First-principles data

## MgTiZn2 (P4/mmm), Hg substituting for Zn, 1 in 16
GGA-PBEsol results
near-Fermi-level density of states (DOS, window half-width ≈ 0.4 eV): 0.584 states/eV per atom

## Pb2TeS (Pmmm)
r2SCAN meta-GGA results
formation energy from the elements: -0.56 eV atom⁻¹

## RaSrHfSnO6 (F-43m), Nb substituting for Hf, 1 in 4
HSE06 hybrid DFT results
remark: doubtful: the run may have ended in a false, metastable or unconverged electronic or spin state
calculated largest energy gap near the Fermi level: 3.563 eV
calculated ε(lowest unoccupied) − ε(highest occupied): 1.749 eV

## Pd₄ScBa₂Sb₃ (C222, #21), Rb_Ba, 1/6 substitution
PET-MAD-S 1.6 (machine-learned potential) results
substitution energy E_sub: 1.91 eV

## Ni₃Y (C2/m, #12), Lu_Y (16-fold site), 1/9 substitution
HSE06 hybrid DFT results
remark: doubtful
substitution energy E_sub: -0.13 eV

## (010) Cr₅V surface (Cmmm, #65), film thickness 12.0 Å
vdW-DF3-opt1 results
electron work function: 5.00 eV

## GeSeTe (C2, #5)
HSE06 hybrid DFT results
calculated largest energy gap near the Fermi level: 0.980 eV
calculated ε(lowest unoccupied) − ε(highest occupied): 0.980 eV

## RhPt (P4/nmm)
OFR2 results
near-Fermi-level density of states (DOS, window half-width ≈ 0.2 eV): 1.542 states/eV per atom
average Fermi velocity: 3.566 10⁵ m/s

## Zn₂CoMn (P4mm, #99), Li_Zn (next to 4 Co and 8 Zn), 1/16 substitution
GGA-PBEsol results
remark: doubtful: it relaxed to a cell whose proportions differ from the given one's by over 8%
near-Fermi-level density of states (DOS, window half-width ≈ 0.4 eV): 0.583 states/eV per atom
spin polarization around the Fermi energy: 0.85 %
net spin magnetic moment per cell: 0.105 Bohr magnetons
maximum local spin moment: 1.898 Bohr magnetons

## (110) Pd₂Pt₃ surface (I4/mmm, #139), film thickness 5.8 Å
r2SCAN meta-GGA results
electron work function: 5.44 eV

## Ba2Mg3Zn (R-3m), In substituting for Mg, 1 in 12
MACE-MPA-0 (machine-learned potential) results
substitution energy E_sub: -0.82 eV

## FeNi₃ (P4/mmm, #123)
r2SCAN meta-GGA results
near-Fermi-level density of states (DOS, window half-width ≈ 0.4 eV): 0.908 states/eV per atom
spin polarization around the Fermi energy: -69.10 %
maximum local spin moment: 2.969 Bohr magnetons
observed: FeNi3 (Pm-3m): ordered moment = 2.97 μB (for Fe, neutron diffraction)

## Sn₄TiS₂Se₈ (P3m1, #156), P_S (site 2 of 2), 1/6 substitution
r2SCAN+D3(BJ) results
substitution energy E_sub: 2.10 eV

## Ga₉In₂Ag (P4/mmm, #123), neutral Vac_In, 24-site supercell
HSE06 hybrid DFT results
near-Fermi-level density of states (DOS, window half-width ≈ 0.4 eV): 0.355 states/eV per atom

## Hg₃AsS₄Cl (P6₃mc, #186), I_Cl, 1/4 substitution
optB88-vdW results
calculated largest energy gap near the Fermi level: 1.581 eV
calculated ε(lowest unoccupied) − ε(highest occupied): 1.581 eV
observed: undoped Hg3AsS4Cl (P63mc): band gap = 2.41 eV (optical absorption)

## (100) Cu₅Pd surface (Cmmm, #65), film thickness 3.7 Å
HSE06 hybrid DFT results
electron work function: 4.72 eV

## Li3TaO4 (C2/m)
GGA-PBEsol results
atomic volume: 9.3 Å^3/atom
observed: Li3TaO4 (C2/c): volume = 9.43 Å³/atom (293 K, diffraction)

## SnTi₂Hf₂S₁₀ (C2/m, #12)
HSE06+D3(BJ) results
remark: doubtful: it includes the strain energy of another functional's geometry
formation energy from the elements: -1.47 eV atom⁻¹

## CuAg₂FrSe₂ (C2/m, #12), neutral Vac_Fr, vs. pure elements, 24 atoms/cell
HSE06 hybrid DFT results
remark: doubtful: it includes the strain energy of another functional's geometry
energy of formation: 3.78 eV

## Ti7PtAg4 (C2/m)
PET-OMat-S (machine-learned potential) results
G_Hill: 32.08 GPa
aggregate Young's modulus Y (VRH): 87.62 GPa
ω_max(Γ) of the simulation cell: 240.4 1/cm
Poisson's ratio (Hill): 0.365
polycrystalline P-wave velocity: 4.382 km/s
S-wave velocity of the polycrystalline material: 2.017 km/s

## Au₄GeO₄ (P4₂/n, #86)
r2SCAN meta-GGA results
calculated bandgap: 0.48 eV

## (100) MnCaOS surface (Cmc2₁, #36), film thickness 5.6 Å
HSE06 hybrid DFT results
remark: not the ground state
IP: 4.61 eV

## PtSrBaSi (R3m, #160)
SOGGA results
remark: doubtful: it includes the strain energy of another functional's geometry
formation energy from the elements: -0.68 eV atom⁻¹

## CrFePt6 (P4/mmm)
r2SCAN meta-GGA results
total magnetic moment per atom: 1.01 μB/atom